Calculated properties

RPA, on RPBE's structures predicts that a (110) slab of Pd3InSb2 (Cmcm) has a RPA adsorption energy of H of -0.18 eV, a CO adsorption energy (RPA) of -0.63 eV and a RPA relative adsorption energy E_ad(H) − E_ad(CO) of 0.45 eV.
DFT-r2SCAN predicts that Ni3Si (Pm-3m) has a v_F (rms) of 1.67 10⁵ m/s, an ω_p,a of 1.97 eV, a b-axis plasma energy ħω_p of 1.97 eV and a plasma frequency ω_p along c of 1.97 eV.
DFT-r2SCAN gives a (102) slab of NaCuTe2 (P4/nmm) a surface energy σ of 0.2 J m-2.
r²SCAN+rVV10 predicts that LuIrBr (P-3m1) has a layer exfoliation energy of 13.85 meV Å⁻².
Experimentally, Na3WN3 (Cc) has a formation enthalpy of -358.7 kJ/mol (high-temperature calorimetry). DFT-HSE06 predicts that Na3WN3 (Cc) has a formation energy of -0.4 eV atom⁻¹.
RPBE predicts that a (010) slab of DyNiSi2 (Cmcm) has a RPBE-calculated adsorption energy E_ads for CO of -1.17 eV.
r²SCAN+rVV10 predicts that AcHgBi2 (P4/mmm) has a net magnetization of 0.0 Bohr magnetons per atom.
DFT-r2SCAN gives Ta2Se2S (P21/m) a formation energy of -1.0 eV atom⁻¹.
DFT-r2SCAN predicts that a (010) slab of TiFe6Ga6 (Immm) has a meta-GGA (r2SCAN) adsorption energy for *O of -0.95 eV, a meta-GGA (r2SCAN) adsorption energy for *N of -0.71 eV and a r²SCAN adsorption energy difference ΔE_N* − ΔE_O* of 0.238 eV.
DFT-r2SCAN gives LaRhH (Cmcm) a bulk modulus of 97 GPa.
r²SCAN+U gives Mn24HfSi7O32F16 (Cm) a net magnetization of 0.0 Bohr magnetons per atom.
DFT-r2SCAN gives Ca5Si2N6 (C2/c) a net magnetization of 0.0 Bohr magnetons per atom.